Calculated properties

DFT-r2SCAN gives BiVO4 (P4/nbm) a volume of 12.6 Å³ per atom. In experiments on BiVO4 (Pbcn), the volume is 13.51 Å³/atom (diffraction).
DFT-r2SCAN gives YIn3N4 (Pmn21, orthorhombic) a volume of 15.4 Å³ per atom.
DFT-r2SCAN gives Co4BeSi8 (Cmmm, orthorhombic) a volume of 11.8 Å³ per atom.
r²SCAN+rVV10 predicts that La2PdAgBi4 (P4/nmm, tetragonal) has a volume of 27.6 Å³ per atom.
r²SCAN+rVV10 predicts that BiMg3O5 (P-1, triclinic) has a volume of 11.1 Å³ per atom.
DFT-r2SCAN gives Ca2Y2O5 (Pnma) a volume of 14.1 Å³ per atom.
DFT-r2SCAN gives Ta2MoN (P4/nmm, tetragonal) a volume of 14.2 Å³ per atom.
DFT-r2SCAN gives MgRu2O5 (Cm, monoclinic) a volume of 11.8 Å³ per atom.
r²SCAN+rVV10 predicts that Y3O3TeCl (P4mm, tetragonal) has a volume of 18.9 Å³ per atom.
r²SCAN+rVV10 gives Ge3SiTe5 (Pc, monoclinic) a volume of 29.4 Å³ per atom.
DFT-r2SCAN predicts that Ta2Ir5Si (I4/mmm, tetragonal) has a volume of 14.9 Å³ per atom.
DFT-r2SCAN predicts that Cm (P63/mmc, hexagonal) has a volume of 31.4 Å³ per atom.
r²SCAN+U predicts that lithium iron(III) diphosphate (Aem2, orthorhombic) has a volume of 13.4 Å³ per atom. Experiment gives LiFeP2O7 (P21) a volume of 11.51 Å³/atom (diffraction).
DFT-r2SCAN gives Mn2PdSi (Fm-3m, cubic) a volume of 14.2 Å³ per atom.
r²SCAN+rVV10 gives SiF4 (I-43m) a volume of 14.4 Å³ per atom. Measurements on it find a volume of 15.83 Å³/atom (diffraction).
DFT-r2SCAN gives CoAg6Sn (Pmmn, orthorhombic) a volume of 17.2 Å³ per atom.